Computed values

According to r2SCAN, Ag2CdSnSTe3 (Cm) (ε_[010] = -2%, uniaxial) has an a of 8.782 Å, a lattice constant b of 8.790 Å, a unit cell dimension c of 7.761 Å, a calculated density of 5.748 g/cm³, an average nearest-neighbour interatomic distance of 2.614 Å and a shortest S–neighbor distance in the first coordination shell of 2.467 Å.
At the r2SCAN level, Mn (Pm-3n) shows an a of 4.378 Å, a calculated density of 8.695 g/cm³, an average nearest-neighbour interatomic distance of 2.254 Å and a mean nearest-neighbour (NN) distance of manganese for a coordination number of 12 of 2.503 Å. Measurements on Mn (complex cubic, I-43m) find a density of 7300 kg/m³ (293 K).
According to r2SCAN, RuCo2Ni2 (C2/m) has an a of 4.398 Å, a lattice constant b of 2.533 Å, a unit cell dimension c of 10.34 Å, a calculated density of 9.797 g/cm³, an average nearest-neighbour interatomic distance of 2.480 Å and a mean nearest-neighbour (NN) distance of ruthenium for a coordination number of 12 of 2.558 Å.
According to r2SCAN, K2Ca2SbBi (P4mm) has an a of 5.360 Å, a unit cell dimension c of 8.345 Å, a calculated density of 3.388 g/cm³ and an average nearest-neighbour interatomic distance of 3.304 Å.
According to PBEsol, Rb2PoI6 (I4/m) has an a of 7.954 Å, a unit cell dimension c of 12.24 Å, a calculated density of 4.894 g/cm³ and an average nearest-neighbour interatomic distance of 3.167 Å.
At the r2SCAN level, HfPd6Zn (P4/mmm) shows an a of 3.945 Å, a unit cell dimension c of 7.811 Å, a calculated density of 12.06 g/cm³, an average nearest-neighbour interatomic distance of 2.763 Å, a shortest Hf–neighbor distance in the first coordination shell of 2.789 Å and a longest Hf–X distance (X = first-shell neighbor) of 2.797 Å.
According to PBEsol, KSmTe2 (R-3m) has an a of 4.558 Å, a unit cell dimension c of 24.09 Å, a calculated density of 5.113 g/cm³ and an average nearest-neighbour interatomic distance of 3.225 Å.
At the HSE06 level, ordered CdS0.5Te0.5 (Pmn2_1) (at 2 GPa) shows an a of 4.342 Å, a lattice constant b of 8.733 Å, a unit cell dimension c of 6.089 Å, a calculated density of 5.530 g/cm³, an average nearest-neighbour interatomic distance of 2.590 Å and a shortest Cd–neighbor distance in the first coordination shell of 2.519 Å.
At the r2SCAN level, Ta2Ru2RhCo3 (C2/m) shows an a of 9.132 Å, a lattice constant b of 5.325 Å, a unit cell dimension c of 5.304 Å, a calculated density of 13.24 g/cm³, an average nearest-neighbour interatomic distance of 2.643 Å and a cell angle beta (conventional cell) of 124.8 degrees.
According to r2SCAN, wurtzite LaN (P63mc) has an a of 4.158 Å, a unit cell dimension c of 5.834 Å, a calculated density of 5.815 g/cm³, an average nearest-neighbour interatomic distance of 2.443 Å and a shortest distance between lanthanum and a neighbouring atom of 2.443 Å. When LaN (cubic, Fm-3m) is measured, the density is 6.9 g/cm³ (theoretical).
According to r2SCAN, Cd2ZnS2Te (P3m1) has an a of 4.182 Å, a unit cell dimension c of 10.46 Å, a calculated density of 5.051 g/cm³ and an average nearest-neighbour interatomic distance of 2.532 Å.
According to r2SCAN, Ca4Zn2SbAsBi2 (Cm) has an a of 17.23 Å, a lattice constant b of 4.496 Å, a unit cell dimension c of 7.119 Å, a calculated density of 5.454 g/cm³, an average nearest-neighbour interatomic distance of 2.868 Å and a cell angle beta (conventional cell) of 90.19 degrees.
According to HSE06, Pb3SnS4 (R-3m) has an a of 4.193 Å, a unit cell dimension c of 41.09 Å, a calculated density of 6.914 g/cm³ and an average nearest-neighbour interatomic distance of 2.957 Å.
At the r²SCAN+D3(BJ) level, Pt5S3Se5Te2 (P3m1) ((0001) biaxial strain, ε = -1%) shows an a of 3.694 Å, a unit cell dimension c of 26.78 Å, a calculated density of 9.034 g/cm³, an average nearest-neighbour interatomic distance of 2.495 Å, a shortest Pt–neighbor distance in the first coordination shell of 2.433 Å and a longest Pt–X distance (X = first-shell neighbor) of 2.621 Å.
At the HSE06 level, CuAgZnSiSTe3 (P1) shows an a of 5.866 Å, a lattice constant b of 5.909 Å, a unit cell dimension c of 7.237 Å, a calculated density of 5.420 g/cm³, an average nearest-neighbour interatomic distance of 2.405 Å and a shortest Ag–neighbor distance in the first coordination shell of 2.526 Å.
According to r2SCAN, Sc2GaAlN4 (C2/m) has an a of 10.04 Å, a lattice constant b of 3.080 Å, a unit cell dimension c of 5.335 Å, a calculated density of 4.964 g/cm³, an average nearest-neighbour interatomic distance of 2.128 Å and a cell angle beta (conventional cell) of 100.3 degrees.
At the PBEsol level, WRu3Si2 (P4/mmm) shows an a of 2.860 Å, a unit cell dimension c of 9.531 Å, a calculated density of 11.57 g/cm³, an average nearest-neighbour interatomic distance of 2.517 Å and a mean nearest-neighbour (NN) distance of tungsten for a coordination number of 12 of 2.787 Å.
At the HSE06 level, Ti2Ru3Sb2 (R3m) shows an a of 4.351 Å, a unit cell dimension c of 21.14 Å, a calculated density of 9.235 g/cm³ and an average nearest-neighbour interatomic distance of 2.626 Å.
According to r2SCAN, ReCrB2 (Amm2) has an a of 2.975 Å, a lattice constant b of 2.994 Å, a unit cell dimension c of 8.187 Å, a calculated density of 11.84 g/cm³ and an average nearest-neighbour interatomic distance of 2.011 Å.
According to r2SCAN, V4GaGe (P4/mmm) has an a of 3.153 Å, a unit cell dimension c of 8.196 Å, a calculated density of 7.054 g/cm³ and an average nearest-neighbour interatomic distance of 2.582 Å.
At the HSE06 level, CaAg2GeS4 (I222) (+0.75% uniaxial strain along [100]) shows an a of 6.867 Å, a lattice constant b of 7.142 Å, a unit cell dimension c of 7.281 Å, a calculated density of 4.248 g/cm³, an average nearest-neighbour interatomic distance of 2.374 Å and a shortest Ca–neighbor distance in the first coordination shell of 2.885 Å.
At the r2SCAN level, Ta3AlC2 (P6_3/mmc) (ε_[0001] = +0.5%, uniaxial) shows an a of 3.083 Å, a unit cell dimension c of 19.30 Å, a calculated density of 12.41 g/cm³, an average nearest-neighbour interatomic distance of 2.304 Å, a shortest Ta–neighbor distance in the first coordination shell of 2.188 Å and a longest Ta–X distance (X = first-shell neighbor) of 2.212 Å. Experiment gives unstrained Ta3AlC2 (MAX phase, P63/mmc) a = 3.09, c = 19.15 Å. Experiment gives unstrained Ta3AlC2 (P63/mmc) a density of 12.2 g/cm³ (theoretical density from lattice parameters).
At the r²SCAN+rVV10 level, orthorhombic GeSe (ε_[010] = +0.5%, uniaxial) shows an a of 11.01 Å, a lattice constant b of 3.822 Å, a unit cell dimension c of 4.515 Å, a calculated density of 5.299 g/cm³, an average nearest-neighbour interatomic distance of 2.553 Å and a shortest Se–neighbor distance in the first coordination shell of 2.553 Å. When GeSe (orthorhombic layered, Pnma) is measured, a = 4.44, b = 3.86, c = 10.81 Å (on the paper's own axes). When unstrained GeSe (orthorhombic, Pnma) is measured, the density is 5.52 g/cm³.
At the r2SCAN level, MgCN2 (R-3m) shows an a of 3.255 Å, a unit cell dimension c of 14.13 Å, a calculated density of 2.473 g/cm³, an average nearest-neighbour interatomic distance of 1.467 Å and a mean nearest-neighbour (NN) distance of magnesium for a coordination number of 6 of 2.192 Å. Experiment gives it a = 3.273, c = 14.128 Å (powder X-ray diffraction).
According to r2SCAN, Si3C (Imm2) (-3% biaxial strain in the (001) plane) has an a of 3.312 Å, a lattice constant b of 11.17 Å, a unit cell dimension c of 6.195 Å, a calculated density of 2.791 g/cm³, an average nearest-neighbour interatomic distance of 1.967 Å and a shortest Si–neighbor distance in the first coordination shell of 1.977 Å.
According to HSE06, SrBiAsO6 (P312) ((0001) biaxial strain, ε = -1.2%) has an a of 5.156 Å, a unit cell dimension c of 5.454 Å, a calculated density of 6.184 g/cm³, an average nearest-neighbour interatomic distance of 1.941 Å, a shortest Sr–neighbor distance in the first coordination shell of 2.540 Å and a longest Sr–X distance (X = first-shell neighbor) of 2.540 Å.
According to r²SCAN+D3(BJ), CuSiO3 (Pmma) ((001) biaxial strain, ε = -1%) (remark: not the ground state) has an a of 8.513 Å, a lattice constant b of 2.801 Å, a unit cell dimension c of 4.682 Å, a calculated density of 4.154 g/cm³, an average nearest-neighbour interatomic distance of 1.681 Å and a shortest O–neighbor distance in the first coordination shell of 1.615 Å. In experiments on CuSiO3 (orthorhombic, CuGeO3 type, Pmma), a = 8.774, b = 2.833, c = 4.636 Å (powder, standard setting, X-ray diffraction, on the paper's own axes).
At the r2SCAN level, La4Au3Zn (P4/mmm) (at 8 GPa) shows an a of 3.668 Å, a unit cell dimension c of 14.36 Å, a calculated density of 10.41 g/cm³, an average nearest-neighbour interatomic distance of 3.143 Å and a mean distance between the gold site and the 14 closest atoms of 3.375 Å.
According to r2SCAN, GaAl2N3 (I-4m2) (ε_[001] = -4.5%, uniaxial) has an a of 3.176 Å, a unit cell dimension c of 12.62 Å, a calculated density of 4.326 g/cm³, an average nearest-neighbour interatomic distance of 1.894 Å, a shortest Al–neighbor distance in the first coordination shell of 1.884 Å and a longest Al–X distance (X = first-shell neighbor) of 1.889 Å.
At the r2SCAN level, PbSnSSe (R3m) ((0001) biaxial strain, ε = +1.6%) shows an a of 4.304 Å, a unit cell dimension c of 40.92 Å, a calculated density of 6.632 g/cm³, an average nearest-neighbour interatomic distance of 2.994 Å, a shortest Se–neighbor distance in the first coordination shell of 3.019 Å and a longest Se–X distance (X = first-shell neighbor) of 3.082 Å.
According to r²SCAN+D3(BJ), ordered InTe0.5Se0.5 (P1) has an a of 4.251 Å, a lattice constant b of 5.051 Å, a unit cell dimension c of 6.290 Å, a calculated density of 6.035 g/cm³, an average nearest-neighbour interatomic distance of 2.739 Å and a mean nearest-neighbour (NN) distance of selenium for a coordination number of 3 of 2.703 Å.
At the HSE06 level, MgPb3Sn2Te6 (C2/m) (at 2 GPa) shows an a of 19.39 Å, a lattice constant b of 4.441 Å, a unit cell dimension c of 8.911 Å, a calculated density of 7.349 g/cm³, an average nearest-neighbour interatomic distance of 3.076 Å and a shortest Mg–neighbor distance in the first coordination shell of 2.969 Å.